DFT results

FeCo6Ni2 in Immm
functional: r2SCAN
remark: doubtful: two programs disagree under PBEsol
lattice constant a: 2.450 Å
mean distance to the nearest neighbour: 2.430 Å

Sc2O in I41/amd
functional: r2SCAN
lattice constant a: 4.382 Å
lattice constant c: 9.768 Å
density: 3.751 g/cm³
mean distance to the nearest neighbour: 2.197 Å

Sn3Ge7Si2 in Cm
functional: r2SCAN
lattice constant a: 15.43 Å
lattice constant b: 4.108 Å
lattice constant c: 9.882 Å
density: 5.078 g/cm³
mean distance to the nearest neighbour: 2.488 Å
β of the conventional cell: 105.9 °

Ir5Ge2Si3 in P2/m, at 4.5 GPa
functional: r2SCAN
lattice constant a: 6.535 Å
lattice constant b: 2.851 Å
lattice constant c: 7.388 Å
density: 14.48 g/cm³
mean distance to the nearest neighbour: 2.527 Å
mean distance from the Ir site to its 12 nearest neighbours: 2.707 Å

InAlWO6 in P-31c
functional: r2SCAN
lattice constant a: 4.992 Å
lattice constant c: 9.194 Å
density: 7.058 g/cm³
mean distance to the nearest neighbour: 1.932 Å

BeCdSe2 in I-42d
functional: HSE06
lattice constant a: 5.720 Å
lattice constant c: 10.81 Å
density: 5.246 g/cm³
mean distance to the nearest neighbour: 2.348 Å

TiCoRhSi in Cmmm
functional: r2SCAN
lattice constant a: 5.490 Å
lattice constant b: 6.697 Å
lattice constant c: 10.97 Å
density: 7.833 g/cm³
mean distance to the nearest neighbour: 2.550 Å
shortest distance from Si to its first shell of neighbours: 2.531 Å

Ga4AlBAs6 in P3m1, +2% biaxial strain in the (11-20) plane
functional: HSE06
lattice constant a: 3.964 Å
lattice constant c: 19.66 Å
density: 4.829 g/cm³
mean distance to the nearest neighbour: 2.368 Å
shortest distance from Ga to its first shell of neighbours: 2.433 Å
longest distance from Ga to its first shell of neighbours: 2.499 Å

SrCa2Te3 in P-3m1
functional: r2SCAN
lattice constant a: 4.593 Å
lattice constant c: 11.26 Å
density: 4.445 g/cm³
mean distance to the nearest neighbour: 3.229 Å

Ni3Ag2In in C2, at 20 GPa
functional: r2SCAN
lattice constant a: 8.082 Å
lattice constant b: 4.416 Å
lattice constant c: 5.056 Å
density: 10.94 g/cm³
mean distance to the nearest neighbour: 2.527 Å
shortest distance from Ni to its first shell of neighbours: 2.499 Å

Cs3RhF6 in C2/m
functional: HSE06
lattice constant a: 11.50 Å
lattice constant b: 6.602 Å
lattice constant c: 6.900 Å
density: 4.707 g/cm³
mean distance to the nearest neighbour: 2.285 Å
β of the conventional cell: 124.0 °

BaNiCu2 in R-3m
functional: r2SCAN
lattice constant a: 4.180 Å
lattice constant c: 16.32 Å
density: 6.521 g/cm³
mean distance to the nearest neighbour: 2.578 Å

Rb3NiO2 in P42/mnm, no spin
functional: r2SCAN
lattice constant a: 6.287 Å
lattice constant c: 7.288 Å
density: 4.001 g/cm³
mean distance to the nearest neighbour: 2.296 Å

VCoGe in P4/nmm
functional: PBEsol
lattice constant a: 3.990 Å
lattice constant c: 5.322 Å
density: 7.152 g/cm³
mean distance to the nearest neighbour: 2.371 Å
shortest distance from Co to another atom: 2.310 Å

CaHF (calcium hydride fluoride) in F-43m
functional: HSE06
lattice constant a: 5.454 Å
density: 2.460 g/cm³
mean distance to the nearest neighbour: 2.362 Å

TiSTe in P3m1, +1.2% biaxial strain in the (0001) plane
functional: r²SCAN+D3(BJ)
lattice constant a: 3.625 Å
lattice constant c: 18.78 Å
density: 4.837 g/cm³
mean distance to the nearest neighbour: 2.538 Å
shortest distance from Te to its first shell of neighbours: 2.793 Å
longest distance from Te to its first shell of neighbours: 2.795 Å

NbSnPtS6 in P3m1
functional: r²SCAN+rVV10
lattice constant a: 3.532 Å
lattice constant c: 17.11 Å
density: 5.380 g/cm³
mean distance to the nearest neighbour: 2.477 Å
shortest distance from S to its first shell of neighbours: 2.385 Å
longest distance from S to its first shell of neighbours: 2.538 Å

InGaSSe, two-dimensional structure
functional: r2SCAN
lattice constant a: 3.830 Å
lattice constant b: 10.46 Å
mean distance to the nearest neighbour: 2.427 Å
height between the outermost atoms: 3.136 Å
shortest distance from Ga to its first shell of neighbours: 2.351 Å
longest distance from Ga to its first shell of neighbours: 2.609 Å

Sc2S3 (scandium(III) sulfide) in Fddd, -1.2% biaxial strain in the (001) plane
functional: HSE06
lattice constant a: 7.328 Å
lattice constant b: 10.29 Å
lattice constant c: 22.23 Å
density: 2.950 g/cm³
mean distance to the nearest neighbour: 2.547 Å
shortest distance from Sc to its first shell of neighbours: 2.539 Å
experiment: unstrained Sc2S3 (orthorhombic, Fddd): density = 2.91 g/cm³ (298 K)

Ga4Fe4N in I4/mmm
functional: PBEsol
lattice constant a: 5.889 Å
lattice constant c: 6.133 Å
density: 8.062 g/cm³
mean distance to the nearest neighbour: 2.097 Å

CdAl4Sb4Se in R3m, +1.2% uniaxial strain along [11-20]
functional: HSE06
lattice constant a: 4.361 Å
lattice constant c: 53.21 Å
density: 4.436 g/cm³
mean distance to the nearest neighbour: 2.622 Å
shortest distance from Al to its first shell of neighbours: 2.412 Å
longest distance from Al to its first shell of neighbours: 2.681 Å

LaNiO3 in R-3c, +2.4% uniaxial strain along [1-100]
functional: r2SCAN
lattice constant a: 5.506 Å
lattice constant c: 13.05 Å
density: 7.283 g/cm³
mean distance to the nearest neighbour: 2.036 Å
shortest distance from Ni to its first shell of neighbours: 1.916 Å
longest distance from Ni to its first shell of neighbours: 1.954 Å
experiment: unstrained LaNiO3 (R-3c): a = 5.454, c = 13.101 Å (diffraction); unstrained LaNiO3 (rhombohedral, R-3c): density = 7.219 g/cm³

Cs2Li2RhO4 in Immm, +2% biaxial strain in the (001) plane
functional: r2SCAN
lattice constant a: 3.585 Å
lattice constant b: 6.364 Å
lattice constant c: 13.16 Å
density: 4.940 g/cm³
mean distance to the nearest neighbour: 2.181 Å
shortest distance from Cs to its first shell of neighbours: 3.136 Å

MgZrPt4Ga2 in Amm2
functional: r2SCAN
lattice constant a: 7.187 Å
lattice constant b: 3.412 Å
lattice constant c: 10.75 Å
density: 13.04 g/cm³
mean distance to the nearest neighbour: 2.612 Å
shortest distance from Zr to its first shell of neighbours: 2.857 Å